At the DFT (LDA) level, monoclinic InGaScAlO₆ (Cm, #8) (remark: doubtful: it includes the strain energy of another functional's geometry) shows an energy of mixing ΔE_mix (reference states: InGaAl₂O₆ and InGaSc₂O₆, both in space group Cm) of -40.25 meV/atom. In the lab, MgSb2O6 (P42/mnm) shows an optical gap of 4.3 eV (powder, optical). At the HSE03 level, byströmite (magnesium antimonate) shows a computed E_g of 2.9 eV. At the DFT (LDA) level, the (11-20) facet of rhombohedral Al₂O₃ (alumina) (R3m, #160) (7.6 Å film) shows an ionization potential of 7.0 eV. In experiments on undoped ZnSe0.5Te0.5 (alloy, F-43m), the band gap is 2.12 eV. At the HSEsol level, a neutral Te-site vacancy in rhombohedral ordered ZnSe₀.₅Te₀.₅ (R3m, #160) (under +0.5% of biaxial strain in the (0001) plane ({111} on the underlying cubic axes), 28-atom cell) shows a computed maximum bandgap in the neighbourhood of the Fermi energy of 2.128 eV and a computed HOMO-LUMO energy gap ΔE_HL of 2.128 eV. According to DFT-PBE, the monoclinic Nb₆C₅ (110) surface (4.5 Å film) has an average nearest-neighbour interatomic distance of 2.075 angstrom, a separation of the film's two opposite outermost atomic planes of 3.469 angstrom and a minimum distance between any two atoms of 2.027 angstrom. According to B3LYP, N incorporated on the O sublattice (site 1 of 2) in trigonal NaO (sodium peroxide) (P31m, #157) (1 in 18) has a computed maximum bandgap in the neighbourhood of the Fermi energy of 1.838 eV, a computed HOMO-LUMO energy gap ΔE_HL of 0.000 eV, a total spin moment m_s of the cell of 1 Bohr magnetons and a largest single-site spin moment (m_max) of 0.510 Bohr magnetons. According to r2SCAN+D4, N incorporated on the O sublattice (site 4 of 4) in monoclinic MgCuO₂ (P2₁/m, #11) (12.5% N) (remark: doubtful: a missing or small moment may come from starting with too little spin, or none) has a total spin moment m_s of the cell of 0.953 Bohr magnetons and a largest single-site spin moment (m_max) of 0.564 Bohr magnetons. At the PW91 level, the trigonal In₂GaSbAs₂ (11-20) surface (P3m1, #156) (6.5 Å film) shows an EA of 4.4 eV. Experimentally, bulk SnO2 (rutile, P42/mnm) has a band gap of 3.8 eV (powder, UV-vis-NIR diffuse reflectance). At the PBE+D3 level, the (100) facet of tetragonal SnO₂ (tin dioxide) (I4/m, #87) (10.8 Å film) shows a computed E_g of 0.6 eV. At the DFT-PBEsol level, the B1 cesium chloride (110) surface (9.8 Å film) shows an average nearest-neighbour interatomic distance of 3.328 angstrom, a separation of the film's two opposite outermost atomic planes of 7.179 angstrom and a minimum distance between any two atoms of 3.322 angstrom. According to r2SCAN+D3(BJ), an atomically thin sheet of monoclinic BiSb₅Se₂Te₇ (Cm, #8) (2 layers) has an average nearest-neighbour interatomic distance of 2.958 angstrom, a thickness d from the bottommost to the topmost atom of 17.80 angstrom and an average layer-to-layer distance of 10.31 angstrom. In the lab, SrNbO3 (Pnma) shows a volume of 13.07 Å³/atom (diffraction). According to DFT (r2SCAN), rhombohedral SrNbO₃ (R-3m, #166) has a mean atomic volume of 13 Å3/atom. According to DFT-PBE, rhombohedral ScBS₃ (R-3c, #167) has a bulk modulus B of 71 GPa. According to PET-OMAD-S+D3(BJ) (machine-learned potential), orthorhombic K₂AuAs (Cmcm, #63) has an E_f of -0.5 eV atom⁻¹. When CaCrO4 (I41/amd) is measured, the volume is 13.89 Å³/atom (diffraction). At the SevenNet-0 (machine-learned potential) level, CaCrO4 (I41/amd) shows a mean atomic volume of 14 Å3/atom. At the PBE+D3(BJ) level, PtSeTe (P3m1) shows a lattice constant a of 3.923 angstrom, a length of lattice vector c of 4.900 angstrom, a volumetric mass density of 10.21 g cm⁻³, an average nearest-neighbour interatomic distance of 2.610 angstrom and a Te–neighbour distance averaged over the 3 closest atoms of 2.656 angstrom. At the DFT-PBEsol level, a neutral S interstitial in monoclinic ordered PbS₀.₈Se₀.₂ (C2/m, #12) (30-atom cell) shows a maximum host-atom displacement Δr_max of 1.011 angstrom. According to PBE+rVV10L, a neutral N-site vacancy (next to 3 Ti and 3 Zr) in trigonal ZrTi₂N₃ (P-3m1, #164) (24-atom cell) has a DOS near E_F (about ±0.4 eV) of 0.427 states/eV per atom. In the lab, MgSiO3 (Pbca) shows a volume of 10.40 Å³/atom (diffraction). At the SevenNet-l3i5 (machine-learned potential) level, monoclinic MgSiO₃ (magnesium metasilicate) (C2/m, #12) shows a mean atomic volume of 10 Å3/atom. At the MACE-MPA-0 (machine-learned potential) level, MgZnO2 (Pmmn) shows a mean atomic volume of 10 Å3/atom. According to DFT-PBEsol, the (100) surface of SnP (I4mm) (5.7 Å film) has an average nearest-neighbour interatomic distance of 2.583 angstrom, a separation of the film's two opposite outermost atomic planes of 3.713 angstrom and a minimum distance between any two atoms of 2.556 angstrom. At the hybrid DFT (HSE06) level, orthorhombic Sn₄Si₃GeO₁₆ (Imm2, #44) shows a computed E_g of 3.3 eV. According to PBE0@PBE, the tetragonal ordered Sn₀.₅Si₀.₅O₂ (100) surface (P-42₁m, #113) (4.5 Å film) has an ionization potential of 9.7 eV. According to DFT (r2SCAN), ScH2Cl (P6/mmm) has a computed E_g of 0.0 eV. According to revTPSS, AlW2Mo3 (Pm) has a DOS near E_F (about ±0.4 eV) of 0.539 states/eV per atom. At the DFT-PBE level, the chalcopyrite zinc silicon phosphide (110) surface (9.5 Å film) shows an ionization potential of 5.6 eV. According to DFT-PBE, the (10-10) surface of wurtzite CdS (P63mc) (7.3 Å film) has an average nearest-neighbour interatomic distance of 2.479 angstrom, a separation of the film's two opposite outermost atomic planes of 5.306 angstrom and a minimum distance between any two atoms of 2.438 angstrom. According to PET-OMat-S (machine-learned potential), orthorhombic ScVGe₂ (Pmn2₁, #31) (remark: without LO-TO splitting) has a top zone-centre optical mode of 278 cm-1. At the DFT-PBE level, the rhombohedral Ga₂CS (11-20) surface (R3m, #160) (5.3 Å film) shows an EA of 4.4 eV. At the DFT (LDA) level, the orthorhombic CdSbS₂Cl (001) surface (Pnma, #62) (12.8 Å film) shows a γ_surf of 0.5 J m⁻². In experiments on WS2 (P63/mmc), the band gap is 1.4 eV (indirect, bulk). According to r2SCAN+D3(BJ), 2H-tungsten disulfide (P6₃/mmc, #194) has a computed maximum bandgap in the neighbourhood of the Fermi energy of 1.123 eV and a computed HOMO-LUMO energy gap ΔE_HL of 1.123 eV. According to MACE-MPA-0 (machine-learned potential), the (100) surface of Li3SbO4 (I4/mmm) (10.4 Å film) has a γ_surf of 0.5 J m⁻².